## Cs<sub>4</sub>AgI<sub>3</sub> [Cmmm], zinc dopant on a silver site, substituted fraction x = 1/4
HSE06 hybrid DFT results
cell length a: 11.04 angstrom
lattice constant b: 15.62 angstrom
c lattice constant: 5.571 angstrom
avg. dopant–NN distance (6 neighbors): 4.012 angstrom
ΔV<sub>atom</sub>/V<sub>atom</sub>: 0.401 %

## VRuCoGa [F-43m], titanium dopant on a vanadium site, substituted fraction x = 1/8
DFT (PBEsol) results
cell length a: 5.840 angstrom
avg. dopant–NN distance (8 neighbors): 2.553 angstrom
ΔV<sub>atom</sub>/V<sub>atom</sub>: 0.438 %

## cubic ScN, lithium dopant on a scandium site, substituted fraction x = 1/16
r2SCAN meta-GGA results
cell length a: 4.492 angstrom
avg. dopant–NN distance (6 neighbors): 2.323 angstrom
ΔV<sub>atom</sub>/V<sub>atom</sub>: -0.372 %

## MgB<sub>4</sub> [Pnma], bromine dopant on a boron site (5-fold site), substituted fraction x = 1/32
DFT (PBEsol) results
cell length a: 5.650 angstrom
lattice constant b: 4.407 angstrom
c lattice constant: 7.534 angstrom
ΔV<sub>atom</sub>/V<sub>atom</sub>: 6.101 %

## LaPdNiSb2 [P4/nmm]
r2SCAN meta-GGA results
cell length a: 4.607 angstrom
c lattice constant: 10.09 angstrom
volumetric mass density: 8.491 g/cm^3
average nearest-neighbor distance ⟨d<sub>NN</sub>⟩: 2.737 angstrom
minimum distance between any two atoms: 2.508 angstrom

## V<sub>2</sub>CrGaO<sub>6</sub> [R3], nickel dopant on a vanadium site (site 1 of 2), substituted fraction x = 1/8
r2SCAN meta-GGA results
cell length a: 4.986 angstrom
c lattice constant: 13.67 angstrom
avg. dopant–NN distance (6 neighbors): 2.053 angstrom
ΔV<sub>atom</sub>/V<sub>atom</sub>: -0.662 %

## CuMoO<sub>4</sub>-III
DFT (PBEsol) results
remark: not the ground state
cell length a: 4.700 angstrom
lattice constant b: 4.844 angstrom
c lattice constant: 5.870 angstrom
experiment: a = 4.737, b = 4.872, c = 5.864 Å (crystal structure determination, on the paper's own axes)

## NaTbS<sub>2</sub> [R-3m]
DFT (PBEsol) results
cell length a: 3.953 angstrom
c lattice constant: 19.71 angstrom
volumetric mass density: 4.594 g/cm^3
average nearest-neighbor distance ⟨d<sub>NN</sub>⟩: 2.772 angstrom
minimum distance between any two atoms: 2.729 angstrom
experiment: a = 3.989, c = 19.87 Å (α-NaFeO2 type, X-ray diffraction)

## SrMgCu10 [Pmmm]
r2SCAN meta-GGA results
cell length a: 4.054 angstrom
lattice constant b: 4.990 angstrom
c lattice constant: 8.647 angstrom

## Pb<sub>3</sub>Sn<sub>2</sub>S<sub>3</sub>Te<sub>2</sub> [Cm], arsenic dopant on a sulfur site (next to 5 Pb and 1 Sn), substituted fraction x = 1/9
r2SCAN meta-GGA results
cell length a: 14.24 angstrom
lattice constant b: 4.329 angstrom
c lattice constant: 10.88 angstrom
avg. dopant–NN distance (6 neighbors): 2.977 angstrom
ΔV<sub>atom</sub>/V<sub>atom</sub>: -1.515 %

## wurtzite CdTe, selenium dopant on a cadmium site, substituted fraction x = 1/18
r2SCAN meta-GGA results
cell length a: 4.616 angstrom
c lattice constant: 7.695 angstrom
avg. dopant–NN distance (4 neighbors): 2.998 angstrom
ΔV<sub>atom</sub>/V<sub>atom</sub>: 0.589 %

## Sr<sub>2</sub>SnO<sub>4</sub> [Cmce], bismuth dopant on a tin site, substituted fraction x = 1/4
r2SCAN meta-GGA results
cell length a: 5.807 angstrom
lattice constant b: 12.60 angstrom
c lattice constant: 5.907 angstrom
avg. dopant–NN distance (6 neighbors): 2.196 angstrom
ΔV<sub>atom</sub>/V<sub>atom</sub>: 3.822 %